{"formula": "(0 1 0) Ba2Bi2O2Te3 surface", "sg": "C2/m, no. 12", "case": "4.3 Å thin film", "xc": "optPBE-vdW", "remark": "doubtful: it includes the strain energy of another functional's geometry", "surface energy per unit area [J m-2]": 0.44}
{"formula": "(0 0 1) monoclinic CsSnCl3 surface", "case": "7.7 Å thin film", "xc": "LDA", "valence band maximum below the vacuum level [eV]": 6.07, "lab value": "CsSnCl3 (Pm-3m): ionisation energy 6.44 eV (film, UPS aligned with DFT DOS)"}
{"formula": "Ge3C", "sg": "R-3m, no. 166", "xc": "BEEF-vdW", "remark": "doubtful: it includes the strain energy of another functional's geometry", "formation energy per atom [eV per atom]": 0.58}
{"formula": "(0001) Co2Sn3 surface", "sg": "P6_3/mmc, no. 194", "case": "12.6 Å thin film", "xc": "HSE06", "computed band gap [eV]": 0.00}